{"compound": "In4Al3As4Sb3", "space_group": "R3m", "method": "PET-OMAD-S (machine-learned potential)", "E_f [eV per atom]": -0.2}
{"compound": "α-magnesium pyrovanadate", "system": "-1% strain applied along the [010] axis", "method": "HSE06", "longest Mg–X distance (X = first-shell neighbor) [Å]": 2.189, "average transverse strain [%]": 0.303}
{"compound": "W5S8", "space_group": "C2/m", "method": "LDA", "remark": "doubtful: it includes the strain energy of another functional's geometry", "E_f [eV per atom]": -0.8}
{"compound": "SrRhPdO6", "space_group": "P312", "method": "N12", "net magnetization [μ_B/atom]": 0.3}
{"compound": "MgAu5Ag2", "space_group": "I4/mmm", "system": "-1.5% isotropic strain within the (100) plane", "method": "MS-B86bl", "density of states N(E) averaged over approximately E_F ± 0.2 eV [states/eV per atom]": 0.290}
{"compound": "palladium monogermanide", "space_group": "F-43m", "method": "mBEEF", "atomic volume [Å3/atom]": 22, "lab value": "PdGe (Pnma): volume 15.75 Å³/atom (diffraction)"}
{"compound": "InAl4P4As", "space_group": "Imm2", "method": "r2SCAN", "E_f [eV per atom]": -0.6}
{"compound": "HfTa6Nb2", "space_group": "P-3m1", "method": "SCAN+rVV10", "atomic volume [Å3/atom]": 18}
{"compound": "CaHgGa6", "space_group": "P4/mmm", "system": "at 5 GPa", "method": "PBEsol", "atomic volume [Å3/atom]": 19}
{"compound": "CeMnNiGe2", "space_group": "I-4m2", "method": "MS-PBEl", "highest spin moment of any atom [μB]": 3.508}
{"compound": "ordered SnSe0.6Te0.4", "space_group": "R-3m", "method": "MS2", "computed band-gap energy [eV]": 0.0}
{"compound": "NbW2S4Se2", "space_group": "P-3m1", "method": "rev-vdW-DF2", "atomic volume [Å3/atom]": 19}
{"compound": "tetradymite-type Sb2SeTe2", "space_group": "R-3m", "system": "shear strain of +1.8% between the [1-100] and [0001] directions", "method": "r²SCAN+D3(BJ)", "E(ε) − E(0) [meV per atom]": 0.525, "shear stress [GPa]": 0.288}
{"compound": "NaAg3HfTe4", "space_group": "P-43m", "method": "r2SCAN", "bulk modulus B_0 [GPa]": 29}
{"compound": "ZrVSe4", "space_group": "P2/m", "method": "optPBE-vdW", "net magnetization [μ_B/atom]": 0.2}
{"compound": "Hf2NbGe2", "space_group": "P4/mbm", "method": "BEEF-vdW", "E_f [eV per atom]": -0.6}
{"compound": "BaVF6", "space_group": "R-3m", "method": "revTPSS", "remark": "doubtful: it includes the strain energy of another functional's geometry", "E_f [eV per atom]": -3.3}
{"compound": "1T-HfTe2", "space_group": "P-3m1", "system": "-3.6% biaxial strain in the (0001) plane", "method": "r²SCAN+D3(BJ)", "density of states N(E) averaged over approximately E_F ± 0.2 eV [states/eV per atom]": 0.259, "⟨v_F⟩ [10⁵ m/s]": 5.313, "E(ε) − E(0) [meV per atom]": 25.47, "average in-plane stress (σ_xx + σ_yy)/2 (tensile > 0) [GPa]": -3.685}
{"compound": "hafnium dioxide", "space_group": "Pbcn", "method": "r2SCAN", "remark": "doubtful", "hole effective mass (harmonic mean over directions) [m0]": 2.763}
{"compound": "In3Ga3PSb5", "space_group": "Pmm2", "system": "-3.6% isotropic strain within the (001) plane", "method": "PBEsol", "atomic volume [Å3/atom]": 23}
{"compound": "Hf7Mo", "space_group": "I4/mmm", "system": "same cell size and shape as Ta7Mo", "method": "r2SCAN", "mean nearest-neighbour distance [Å]": 2.812, "Hf-site bond distance averaged over the first neighbor shell [Å]": 2.985}
{"compound": "PbSiC3", "space_group": "R3m", "system": "same cell size and shape as GeSiC3", "method": "rMS-RPBEl", "density of states N(E) averaged over approximately E_F ± 0.2 eV [states/eV per atom]": 0.162}
{"compound": "kesterite Cu2ZnGeTe4", "system": "+0.5% strain applied along the [001] axis", "method": "HSE06", "computed E_g^dir [eV]": 0.732}
{"compound": "ScAgTiSe4", "space_group": "Imma", "method": "PET-OMat-S (machine-learned potential)", "E_f [eV per atom]": -1.1}